DFT results

According to LAK, WSnAg₂O₆ (R3̄) has a volume of 12.3 Å³/atom.
At the MACE-MPA-0 (machine-learned potential) level, Li2PdGa (F-43m) shows a volume of 14.2 Å³/atom.
At the GFN1-xTB (tight binding) level, Al₂Ga₂InP₅ (Imm2) ((010) plane strained biaxially by -2.4%) shows a volume of 21.9 Å³/atom.
According to DFT (PBEsol), Nb₂HfN₃ (P3̄m1) has a volume of 10.8 Å³/atom.
At the RPBE+D3+SOC level, CuAu-ordered Ga₂PAs (P4̄m2) shows a volume of 21.9 Å³/atom.
At the DFT-LDA level, Mo (Im3̄m) shows a volume of 15.1 Å³/atom. In experiments on it, the volume is 15.59 Å³/atom (diffraction).
According to MEAM (force field), MnFe2Ni9 (Cmmm) has a volume of 11.3 Å³/atom.
According to DFT (r2SCAN), YLu₂N₃ (Immm) has a volume of 13.7 Å³/atom.
At the GFN1-xTB (tight binding) level, Al₄SbAs₃ (P4̄3m) (-1.5% uniaxial strain parallel to [001]) shows a volume of 22.5 Å³/atom.
According to PET-OMat-S (machine-learned potential), Sc2GaN3 (I4/mmm) has a volume of 11.1 Å³/atom.
At the DFT (PBE) level, AlNaCs₂F₆ (Fm3̄m) shows a volume of 16.7 Å³/atom. In experiments on AlNaCs2F6 (R-3m), the volume is 16.42 Å³/atom (diffraction).
According to PET-MAD-S 1.6 (machine-learned potential), W3MoN4 (Pmm2) (-0.8% biaxial strain in the (100) plane) has a volume of 10.0 Å³/atom.
According to DFT (PBEsol), Zr₃La₄O₁₂ (R3̄) ((0001) plane strained biaxially by -1%) has a volume of 13.4 Å³/atom.
At the DFT (r2SCAN) level, Zn2SnGeO6 (R3) (+3% biaxial strain in the (0001) plane) shows a volume of 10.7 Å³/atom.
According to WC, V3Al (Pm-3n) has a volume of 13.6 Å³/atom.
At the PBE+D3(BJ) level, Mo₃TaS₆Se₂ (Pm) ((001) plane strained biaxially by +2%) shows a volume of 18.9 Å³/atom.
According to DFT (PBE), Bi₂O₂Se (I4/mmm) has a volume of 19.5 Å³/atom. Experimentally, it has a volume of 18.49 Å³/atom (diffraction).
At the MACE-MPA-0 (machine-learned potential) level, LiCo6Bi4 (P-6m2) shows a volume of 17.1 Å³/atom.
According to PET-OMat-S (machine-learned potential), cubic ZrBaO₃ (8 GPa, relaxed from R3m) has a volume of 14.5 Å³/atom. In experiments on ZrBaO3 (Pm-3m) at ambient pressure, the volume is 14.73 Å³/atom (diffraction).
At the DFT (PBE) level, ZnPd₂Li (Fm3̄m) shows a volume of 13.9 Å³/atom.
According to LAK, In₂O (Pn3̄m) has a volume of 22.2 Å³/atom.
At the EAM (force field) level, Mo₂WAl (P2/m) ((100) plane strained biaxially by -0.8%) shows a volume of 16.2 Å³/atom.
At the DFT (PBEsol) level, AlGa₃N₄ (Pm) shows a volume of 11.1 Å³/atom.
According to DFT (PBEsol), AlGaAsSb (R3m) has a volume of 26.0 Å³/atom.